Simulation summary

DFT (PBEsol) predicts that Al₂FeHf₂Ir₂Ni in P4̄m2 has a bulk modulus of 209 GPa. PET-OMat-S (machine-learned potential) predicts that Hf₂P₂PdRu in P4̄m2 has a bulk modulus of 142 GPa. DFT (PBEsol) predicts that MoO₆Sc₂ in I4̄2m has a bulk modulus of 157 GPa. PET-OMat-S (machine-learned potential) predicts that CdIrLi2 in I4/mmm has a bulk modulus of 73 GPa. MACE-MPA-0 (machine-learned potential) predicts that AgAu₃In₄O₈ in Imm2 has a bulk modulus of 105 GPa. As measured, ZnFe2O4 (spinel, Fd-3m) has a bulk modulus of 180 GPa (powder, 298 K, isothermal, 2nd-order Birch-Murnaghan fit, K'=4 fixed, high-pressure X-ray diffraction). r2SCAN meta-GGA predicts that zinc ferrite in Imma has a bulk modulus of 192 GPa. Experimentally, AgInTe2 (I-42d) has a bulk modulus of 34.01 GPa (powder). SevenNet-l3i5 (machine-learned potential) gives silver indium telluride in Pca2₁ a bulk modulus of 33 GPa. DFT (PBEsol) gives MgFeC2O6 in R-3 a bulk modulus of 119 GPa. GFN1-xTB (tight binding) predicts that Ag7Pb in Fm-3m has a bulk modulus of 108 GPa. DFT (PBEsol) gives CuSr in P6₃/mmc a bulk modulus of 26 GPa. MEAM (force field) gives Fe₃Mn in P2/m a bulk modulus of 160 GPa. PET-MAD-S 1.6 (machine-learned potential) predicts that Ag₂AlF₅ in Immm has a bulk modulus of 74 GPa. DFT (PBEsol) predicts that AlInPSb in P3m1 has a bulk modulus of 59 GPa. r2SCAN meta-GGA predicts that CrMn₂Pt in Fm3̄m has a bulk modulus of 137 GPa. PET-OMat-S (machine-learned potential) gives V₅W₄ in P3̄m1 a bulk modulus of 226 GPa. PET-OMat-S (machine-learned potential) predicts that Al₂GaGePtSc₃Sn in Ima2 has a bulk modulus of 90 GPa. MACE-MPA-0 (machine-learned potential) predicts that CoP₄Rh₃Sb₄ in P1 has a bulk modulus of 122 GPa. DFT (PBEsol) gives GePZr₃ in Cmcm a bulk modulus of 121 GPa. MACE-MPA-0 (machine-learned potential) predicts that PdSc₂Zr in P4/mmm has a bulk modulus of 80 GPa. PET-OMat-S (machine-learned potential) gives AlCr₂N in P6₃/mmc a bulk modulus of 117 GPa. DFT (PBEsol) predicts that BiSc₅ in Cmmm has a bulk modulus of 62 GPa. MACE-MPA-0 (machine-learned potential) gives Hf₃O₂Te₂Zr in P3m1 (on the lattice of Hf3ZrC2Te2) a bulk modulus of 143 GPa. MACE-MPA-0 (machine-learned potential) gives CoGa₄RhSc₂ in Amm2 a bulk modulus of 111 GPa. DFT (PBEsol) predicts that Ag₂AuInSc₄ in R3̄m has a bulk modulus of 94 GPa.